DFT results

* 3R-molybdenum diselenide, two-dimensional (2D) nanosheet, 3L: PBE (remark: doubtful) ionization potential (IP) 4.8 eV
* elpasolite GaKRb2F6, Tl_K, 1/4 substitution: LDA (remark: doubtful: it includes the strain energy of another functional's geometry) ΔE_sub 3.0 eV
* Zr2CaBaO6 (Fm-3m, No. 225): PBE volumetric mass density 5.164 g cm⁻³, mean nearest-neighbor separation 2.266 Å, a-axis lattice constant 8.370 Å, average distance from Ba to its 12 nearest neighbors 2.959 Å, average distance from Ca to its 12 nearest neighbors 2.959 Å
* α-gallium oxide(0001) surface, thickness t = 4.5 Å: PBEsol γ_surf 1.2 J/m2
* AlBN2 (P-4m2, No. 115), In_Al, 1/8 substitution: r²SCAN a-axis lattice constant 2.823 Å, lattice parameter c 4.172 Å, average of the 4 shortest interatomic distances from the doping site 2.033 Å, change in average atomic volume 3.042 %
* Ce2Al2GeSi (Imm2), (010) surface, 4.2 Å film: PET-OMat-S (machine-learned potential) γ_surf 0.9 J/m2
* SnCu3(0001) surface (P63/mmc, No. 194), thickness t = 10.8 Å: MACE-MPA-0 (machine-learned potential) γ_surf 0.8 J/m2
* murashkoite (iron monophosphide): PBEsol a-axis lattice constant 5.099 Å, b-axis lattice constant 3.005 Å, lattice parameter c 5.709 Å; vs experimental value: a = 5.203, b = 3.108, c = 5.802 Å (orthorhombic MnP-type, Pnma setting, powder X-ray diffraction, on the paper's own axes)
* TaWS2Se2 (P-6m2, No. 187), neutral Li_i, 24-atom supercell: PBE+D3(BJ) average DOS within approximately ±0.4 eV of the Fermi level 0.331 states/eV per atom
* tetragonal stannous fluoride: PBEsol a-axis lattice constant 5.050 Å, lattice parameter c 8.247 Å, volumetric mass density 4.950 g cm⁻³, mean nearest-neighbor separation 2.107 Å, minimum interatomic distance 2.107 Å; vs experimental value: SnF2 (monoclinic, C2/c): density = 4.85 g/cm³
* Mg3HgS2Se2 (Amm2, No. 38): PBEsol a-axis lattice constant 4.155 Å, b-axis lattice constant 8.258 Å, lattice parameter c 11.63 Å, volumetric mass density 4.124 g cm⁻³, mean nearest-neighbor separation 2.496 Å, average distance from Mg to its 4 nearest neighbors 2.511 Å
* ZnCd2MgS4(11-20) surface (P3m1, No. 156), thickness t = 6.0 Å: PW91 computed Eg 2.6 eV